[MACE-MPA-0 (machine-learned potential)] orthorhombic MgFeSn2H6 in Amm2 (remark: without LO-TO splitting): highest zone-center phonon = 2698 cm⁻¹
[DFT-PBEsol] cubic CaHgBi in F-43m (remark: without LO-TO splitting): highest zone-center phonon = 144 cm⁻¹
[DFT (r2SCAN)] tetragonal CsMn2P2 in I4/mmm (remark: doubtful: the run may have ended in a false, metastable or unconverged electronic or spin state; without LO-TO splitting): highest zone-center phonon = 378 cm⁻¹
[DFT-PBEsol] cubic RbKAu2 in Fm-3m, at a pressure of 4 GPa (remark: without LO-TO splitting): highest zone-center phonon = 139 cm⁻¹
[DFT-PBE] Cs2SnI6 in Fm-3m, -0.5% biaxial strain in the (110) plane (remark: without LO-TO splitting): highest zone-center phonon = 151 cm⁻¹
[bond-order (force field)] wurtzite cadmium(II) selenide, +1.6% equibiaxial strain in (11-20), other strain components zero (remark: without LO-TO splitting): highest zone-center phonon = 218 cm⁻¹
[SevenNet-0 (machine-learned potential)] trigonal LiAg2Cl6 in P321 (remark: without LO-TO splitting): highest zone-center phonon = 328 cm⁻¹
[DFT-PBE] tetragonal YCd4SbO4 in P4/mmm, at a pressure of 2.5 GPa (remark: without LO-TO splitting): highest zone-center phonon = 454 cm⁻¹
[DFT-PBE] rhombohedral LiBTe2 in R3m (remark: without LO-TO splitting): highest zone-center phonon = 584 cm⁻¹
[DFT (LDA)] YTaO4 in P-4m2 (remark: without LO-TO splitting): highest zone-center phonon = 682 cm⁻¹; vs experimental value: YTaO4 (M fergusonite (monoclinic)): highest zone-centre phonon = 825 cm⁻¹ (Raman-active modes only, Raman spectroscopy)
[PBE+D3] rhombohedral InBP2 in R3m (remark: without LO-TO splitting): highest zone-center phonon = 721 cm⁻¹
[DFT (r2SCAN)] delta-AuSn (remark: without LO-TO splitting): highest zone-center phonon = 157 cm⁻¹
[DFT-PBEsol] tetragonal ZnMg in P4/mmm (remark: without LO-TO splitting): highest zone-center phonon = 222 cm⁻¹
[MACE-MPA-0 (machine-learned potential)] orthorhombic CaPbHf2O6 in Pmm2 (remark: without LO-TO splitting): highest zone-center phonon = 755 cm⁻¹
[DFT (r2SCAN)] K3ClI2 in P-3m1, -2.4% biaxial strain in the (11-20) plane (remark: without LO-TO splitting): highest zone-center phonon = 161 cm⁻¹
[PET-OMat-S (machine-learned potential)] wurtzite InN in P63mc (remark: without LO-TO splitting): highest zone-center phonon = 536 cm⁻¹; vs experimental value: InN (F-43m): highest zone-centre phonon = 457 cm⁻¹ (film, Raman scattering)